First-principles data

Compound, Symmetry, System, Theory, Remark, Result, experiment
N2 O1 Si1 Ti1, #4, -, PBE, -, theoretical band gap 2.39 eV, -
MgTe (magnesium telluride), #36, "Bi(Te) center, 1-in-16 doping, with +1.5% equibiaxial strain parallel to (10-10)", PBEsol, doubtful: it includes the strain energy of another functional's geometry, substitution energy 2.51 eV, -
Ga2Al2GeO8, C2/m, "F substituting for O (next to 1 Ga and 2 Ge), 1 in 16", r2SCAN, -, lattice constant a 11.96 Å; lattice constant b 2.988 Å; lattice constant c 9.402 Å; mean distance from the doped site to its 3 nearest neighbours 2.131 Å; change in volume per atom 2.733 %, -
(1 1 0) ordered Mg0.75Zn0.25O surface, #123, 10.7-Å-thick slab, rigid-ion Morse (force field), -, surface energy 1.08 J/m2, -
α-cristobalite-like carbon dioxide, -, -, MACE-MPA-0 (machine-learned potential), -, volume 8.0 Å³/atom, "CO2 (Pa-3): volume = 14.82 Å³/atom (150 K, diffraction)"
HfMn3Fe3Si4Ge2, P1, -, PET-OMat-S (machine-learned potential), not the ground state, bulk modulus 155 GPa, -
(1 1 0) zinc-blende copper(I) chloride surface, -, 13.4-Å-thick slab, PBE, "doubtful: the cells may differ in a second way, such as a distortion that only some of them made, so their differences needn't come from the stated change", mean distance to the nearest neighbour 2.248 Å; distance between the film's outermost nuclei 12.11 Å; shortest distance between two atoms 2.219 Å, -
Mo1 S2 Te2 W1, #156, "Sc(W) center, 1 out of 4", PBE+D3(BJ), -, lattice constant a 3.347 Å; lattice constant c 12.96 Å; mean distance from the doped site to its 6 nearest neighbours 2.680 Å; change in volume per atom 1.648 %, -
C5 Hf2 Nb4, #5, "Ta(Nb) center (site 1 of 2), 1 out of 12", mBJ, -, theoretical gap between filled and empty levels 0.000 eV, -
3C-SiC, F-43m, "(110) surface, 9.2 Å film, hydrogen-capped", PBE0@PBE, -, ionization energy 6.08 eV, -
NiAs-type CrTe, P63/mmc, "(10-10) surface, 10.5 Å film", PBE, -, density of states within about 0.2 eV of the Fermi level 0.568 states/eV per atom; spin polarisation near the Fermi level 32.44 %; largest spin moment on one atom 3.673 μB, -
LiAlO2 (lithium aluminate), #92, "(0 0 1) slab, 9.4-Å-thick slab", LDA, doubtful: it includes the strain energy of another functional's geometry, surface energy 1.83 J/m2, -